Compound  Space group  System  Method  Remark  Volume [Å³ per atom]  experimental value
rhombohedral C4Cl3CoO4Ge  R3, No. 146  -  optB88-vdW  -  18.7  -
orthorhombic Al3BN3Sb  Amm2, No. 38  -  OFR2  -  13.1  -
Hg2CdSeTe2  P3m1  -  LDA  -  30.7  -
trigonal K2NaTa3O9  P-3m1, No. 164  (0001) biaxial strain, ε = -2.4%  PBEsol  -  12.2  -
cubic TaFe3  Pm-3m, No. 221  -  PBEsol  -  11.9  -
LaYMnRh2  Imm2  -  PBEsol  -  20.2  -
hcp Al  P63/mmc  -  LDA  doubtful: the k-mesh, or the interpolation on it, may be too coarse  15.9  Al (Fm-3m): volume 16.60 Å³/atom (diffraction)
rhombohedral NaCu3S2  R-3m, No. 166  -  PBEsol  -  16.2  -
trigonal Hf2MoSe3Te3  P3m1, No. 156  -  r2SCAN+rVV10  -  26.1  -
hexagonal TiMoCo6  P-6m2, No. 187  under 16 GPa  r2SCAN  -  10.6  -
CdPbSeTe  P4/nmm  at 3 GPa  MACE-MPA-0 (machine-learned potential)  -  28.5  -
orthorhombic Ni7AgCuSn3  Imm2, No. 44  -  HSE06  -  13.4  -
vacancy-ordered double perovskite Rb2SeBr6  -  under 8 GPa  HSE06  -  25.9  -
monoclinic C5H13O3P  P21/c, No. 14  -  rVV10  -  8.8  volume 8.98 Å³/atom (100 K, diffraction)
Zr3TaNb8  R3m  -0.5% biaxial strain in the (10-10) plane  r2SCAN  -  19.6  -
orthorhombic HfTi2N2  Immm, No. 71  -  PET-OMAD-S (machine-learned potential)  -  12.0  -
monoclinic VTi5C6  C2/m, No. 12  (100) biaxial strain, ε = +1.5%  GFN1-xTB (tight binding)  -  9.6  -
hexagonal KPtH3  P63/mmc, No. 194  -  PET-OMat-S (machine-learned potential)  -  15.6  -
monoclinic Ba3SrPd4Te4  C2, No. 5  (010) biaxial strain, ε = +0.75%  MACE-MPA-0 (machine-learned potential)  -  30.3  -
rhombohedral AgPt7  R-3m, No. 166  -  EAM (force field)  -  15.2  -
monoclinic Cu2ZnSi2  C2/m, No. 12  -  LDA  -  14.1  -
Co3Ru  P-6m2  -  PET-OMat-S (machine-learned potential)  -  11.7  -
orthorhombic FeCoPtNi  Pmmm, No. 47  +1.5% [010] uniaxial strain  EAM (force field)  -  11.8  -
M'-LuTaO4  P2/c  -  PET-MAD-S 1.6 (machine-learned potential)  -  11.8  volume 11.92 Å³/atom (diffraction)